thortveitite-type Mg$_{2}$As$_{2}$O$_{7}$ / PBEsol / a-axis length 6.517 Å / lattice constant b 8.582 Å / cell length c 4.782 Å / density 3.953 g/cm^3 / avg. NN distance r$_{NN}$ 1.756 Å / conventional unit cell angle β 102.8 ° [experiment: a = 6.567, b = 8.524, c = 4.739 Å (X-ray diffraction, on the paper's own axes), density 3.982 g/cm³ (thortveitite type, directly measured density)]
fcc Au / RPBE / V/N 18.8 Å³ per atom [experiment: volume 16.96 Å³/atom (diffraction)]
ZrTi$_{2}$S$_{6}$ in P$\bar{3}$m1, lattice parameters set to ZrSn$_{2}$S$_{6}$ values / rev-vdW-DF2 / avg. NN distance r$_{NN}$ 2.521 Å / ⟨d⟩ from the Ti site to its 6 NNs 2.493 Å
PdNiSi$_{2}$ in Pmc2$_{1}$, uniaxially strained by -2.4% along [100] / PBEsol (remark: doubtful) / E(ε) − E(0) 2.427 meV/atom
GeSe$_{2}$, two-dimensional structure, biaxially strained in plane by +1.6% / PBEsol / lowest zone-center optical phonon frequency (negative if imaginary) 95.17 cm-1
half-Heusler TiNiSn / rev-vdW-DF2 (remark: without LO-TO splitting) / top zone-centre optical mode 242 cm-1 [experiment: highest zone-centre phonon 255 cm⁻¹ (Raman spectroscopy)]
ordered CaMg$_{0.5}$Zn$_{0.5}$NI in Cmm2 / PBEsol / harmonic mean of the directional hole effective masses 1.788 m_0
RbMnSb in P4/nmm, -1.5% (001) biaxial strain / PBEsol (remark: doubtful) / conduction-band effective mass 1.53 m_0
AgLiTa$_{2}$S$_{6}$ in Cmmm, P = 1.5 GPa / rev-vdW-DF2 / D(E) averaged from about 0.2 eV below to about 0.2 eV above E$_{F}$ 0.220 states/eV per atom
ordered Sn$_{0.5}$Ge$_{0.5}$O$_{2}$ in P321, lattice parameters set to SnSiO$_{4}$ values / PBEsol / harmonic mean of the directional hole effective masses 1.890 m_0
cubic TaN / PBE / D(E) averaged from about 0.2 eV below to about 0.2 eV above E$_{F}$ 0.408 states/eV per atom / average Fermi velocity 9.700 10⁵ m/s
Sr2SbTaO6 in I4/m / HSE06@PBE / calculated direct gap E$_{g}$,dir 2.979 eV